Computed values

KH3N3C3O3Cl in R3m was studied in DFT-r2SCAN, where its crystallographic density D_x equals 1.508 g/cc, its average distance from each atom to its closest neighbor equals 1.316 Å, its unit cell dimension a equals 8.235 Å, its lattice parameter c equals 11.45 Å and its ⟨d_NN⟩ (K site, 3-fold coordination) equals 2.546 Å. RbIO3 in R3m was studied in r2SCAN+D4, where its cell volume per atom equals 18 Å³/atom. Experimentally, RbIO3 (Pm-3m) has a volume of 18.47 Å³/atom (diffraction).